First-principles data

We ran GGA-PBEsol on LiPtH2 (R-3m, rhombohedral) and found that its room-temperature resistivity is 4.5 μΩ·cm. We ran GGA-PBEsol on LaNiCuGe2 (I-4m2, tetragonal) and found that its room-temperature resistivity is 16.3 μΩ·cm. We ran r²SCAN on MgPt5Si (P4/mmm, tetragonal) and found that its room-temperature resistivity is 13.7 μΩ·cm. We ran GGA-PBEsol on Sc2B3H (R-3m, rhombohedral) and found that its room-temperature resistivity is 12.2 μΩ·cm. We ran GGA-PBEsol on ScAl2Si2 (P-3m1, trigonal) and found that its room-temperature resistivity is 15.4 μΩ·cm. When ScS (Fm-3m) is measured, the resistivity is 20 μΩ cm (300 K). We ran r²SCAN on ScS (P63/mmc) and found that its room-temperature resistivity is 47.5 μΩ·cm. When K2RhC6Sb2 (P-3m1) is calculated with r²SCAN, the room-temperature resistivity is 24.7 μΩ·cm. When YGaAl (P-6m2, hexagonal) is calculated with r²SCAN, the room-temperature resistivity is 21.5 μΩ·cm. When Pd4AgCdP (P4/mmm) is calculated with GGA-PBEsol, the room-temperature resistivity is 11.3 μΩ·cm. When LiPt3Sn2 (P-3m1) is calculated with r²SCAN, the room-temperature resistivity is 11.2 μΩ·cm. We ran GGA-PBEsol on Nb2BeBP (P-6m2, hexagonal) and found that its room-temperature resistivity is 28.3 μΩ·cm. When SrGaSn (P63mc, hexagonal) is calculated with r²SCAN, the room-temperature resistivity is 43.0 μΩ·cm. We ran GGA-PBEsol on NaLiHg2 (Cmcm, orthorhombic) and found that its room-temperature resistivity is 22.3 μΩ·cm. We ran r²SCAN on ε-Ti2N and found that its room-temperature resistivity is 23.1 μΩ·cm. When Hf2CTe (P63/mmc, hexagonal) is calculated with GGA-PBEsol, the room-temperature resistivity is 13.4 μΩ·cm. When Ca2LaN2 (P-3m1, trigonal) is calculated with GGA-PBEsol, the room-temperature resistivity is 22.4 μΩ·cm.